Calculated properties

At the DFT (r2SCAN) level, PuRhBi (space group No. 62) shows a Pu 6d partial density of states at the Fermi level per eV per Pu atom of 0.27, a Pu 5f partial density of states at the Fermi level per eV per Pu atom of 0.86, a Rh 4d partial density of states at the Fermi level per eV per Rh atom of 0.41, a Bi 6s partial density of states at the Fermi level per eV per Bi atom of 0.027 and a Bi 6p partial density of states at the Fermi level per eV per Bi atom of 0.30. According to r2SCAN+U, BaCoRhO6 (space group P1) has a Vzz(Ba) of -14.7 ×10²¹ V/m², a barium electric field gradient (EFG) asymmetry parameter of 0.14, an absolute value of eQV_zz/h at the barium nucleus of 84.0 MHz, a highest nuclear quadrupole resonance frequency of barium of 42.1 MHz, a Vzz(Co) of -12.7 ×10²¹ V/m² and a cobalt electric field gradient (EFG) asymmetry parameter of 0.11. According to r2SCAN+rVV10 shifted to the HSE06 gap, BiSnSe (space group No. 156) has a computed energy difference ΔE (absorption onset minus band gap) of 0.20 eV, a direct absorption onset at α = 10 μm⁻¹ of 0.78 eV, a direct absorption coefficient at 589 nm of 91 per μm and a maximum theoretical PV efficiency for a 0.5-micrometer-thick absorber (direct absorption only) of 1.8 %. At the r2SCAN+rVV10 level, Fr4PtO4 (space group No. 87) shows a magnetization M of 0.22 μ_B/atom. At the DFT (r2SCAN) level, La4Co2In5 (space group No. 10) shows an average QTAIM atomic volume of La of 24.3 Å3, an average QTAIM atomic volume of Co of 20.4 Å3 and an average QTAIM atomic volume of In of 31.4 Å3. According to r2SCAN+rVV10, Rb3AsCl6 (space group P21/c) has a n(Rb 4p) per atom summed over filled states of 6.0, a centroid of the occupied Rb 4p PDOS (E_VBM = 0) of -9.22 eV, a n(As 4s) per atom summed over filled states of 2.0, a centroid of the occupied As 4s PDOS (E_VBM = 0) of -8.85 eV, a n(As 4p) per atom summed over filled states of 2.2 and a n(Cl 3p) per atom summed over filled states of 5.6. At the DFT (r2SCAN) level, SrIr2PdGa4 (space group No. 166) shows an imaginary part of the interband dielectric function at 0.5 eV of 53, an imaginary part of the interband dielectric function at 0.75 eV of 27, an imaginary part of the interband dielectric function at 1 eV of 27, an imaginary part of the interband dielectric function at 1.25 eV of 23, an imaginary part of the interband dielectric function at 1.5 eV of 25 and an imaginary part of the interband dielectric function at 2 eV of 16. According to DFT (r2SCAN), rhombohedral B4C (space group R-3m) has a B/G ratio of 1.24, a vl of 14.0 km/s, a transverse speed of sound of 8.71 km/s, an average acoustic velocity of 9.59 km/s, a TD of 1468 K and a κL,min of 4.6 W/m-K. In the lab, it shows a longitudinal speed of sound of 14.04 km/s (polycrystal, ultrasonic), a transverse speed of sound of 8.74 km/s (ceramic, 298 K, hot-pressed, 97% purity, about 99% dense, unstressed, ultrasonic pulse-echo) and a Debye temperature of 1370 K (calorimetric). According to DFT (r2SCAN), Hf2Zr3Zn (space group No. 123) (remark: metallic, and in good metals electrons carry most of the heat) has an electronic thermal conductivity LσT at room temperature (Wiedemann–Franz) of 11 W/m-K, a B/G ratio of 2.38, a vl of 4.16 km/s, a transverse speed of sound of 2.16 km/s, an average acoustic velocity of 2.42 km/s, a TD of 259 K and a κL,min of 0.61 W/m-K. At the r2SCAN+U level, T′-Eu2CuO4 shows a n(Eu 5d) per atom summed over filled states of 1.2, a centroid of the occupied Eu 5d PDOS (E_VBM = 0) of -2.97 eV, a n(Eu 4f) per atom summed over filled states of 6.2, a centroid of the occupied Eu 4f PDOS (E_VBM = 0) of -1.04 eV, a n(Cu 3d) per atom summed over filled states of 9.2 and a centroid of the occupied Cu 3d PDOS (E_VBM = 0) of -4.38 eV. According to r2SCAN+rVV10, C12H22O4Pb (space group No. 2) has an elastic constant C44 of 5.2 GPa, an elastic constant C55 of 9.2 GPa, an elastic constant C66 of 4.2 GPa, an elastic constant C14 of -0.4 GPa, an elastic constant C15 of -1.2 GPa and an elastic constant C16 of 0.8 GPa. According to DFT (r2SCAN), Ca3ZnGa (space group No. 63) has a volume of 27.8 Å3/atom. At the DFT (r2SCAN) level, Sc2Zr2Co2In5 (space group No. 10) shows a Vzz(Sc) of 2.54 ×10²¹ V/m², a scandium electric field gradient (EFG) asymmetry parameter of 0.17, an absolute value of eQV_zz/h at the scandium nucleus of 13.5 MHz, a highest nuclear quadrupole resonance frequency of scandium of 2.89 MHz, a Vzz(Zr) of -4.80 ×10²¹ V/m² and a zirconium electric field gradient (EFG) asymmetry parameter of 0.82. According to r2SCAN shifted to the HSE06 gap, PtSnO4 (space group No. 10) has a computed energy difference ΔE (absorption onset minus band gap) of 0.02 eV, a direct absorption onset at α = 10 μm⁻¹ of 3.66 eV, a direct absorption coefficient at 589 nm of 1.5 per μm and a maximum theoretical PV efficiency for a 0.5-micrometer-thick absorber (direct absorption only) of 26.0 %. According to r2SCAN shifted to the HSE06 gap, LiPtInO4 (space group No. 74) has a direct absorption onset at α = 1 μm⁻¹ of 4.15 eV, a computed energy difference ΔE (absorption onset minus band gap) of 0.83 eV, a direct absorption onset at α = 10 μm⁻¹ of 4.66 eV, a direct absorption coefficient at 589 nm of 0.00 per μm and a maximum theoretical PV efficiency for a 0.5-micrometer-thick absorber (direct absorption only) of 0.0 %. According to r2SCAN+rVV10, Bi3Te4 (space group No. 65) has a NN Bi–Te separation of 3.12 Å.